DFT results

Within PBEsol+D3, ordered Hg0.4Cd0.6Se [R3m] is found to have a calculated bandgap energy of 0.00 eV. Within r²SCAN, CaAlBr6 [Fm-3m] is found to have a volume of 38.0 Å³ per atom. Within r2SCAN+rVV10, In4CuCo3 [P3m1] (remark: doubtful) is found to have a lattice parameter c of 17.43 Å. AlAgS2 [R3m] was studied in PET-MAD-S 1.6 (machine-learned potential), where its volume equals 18.4 Å³ per atom. In the lab, AlAgS2 (P3m1) shows a volume of 18.14 Å³/atom (diffraction).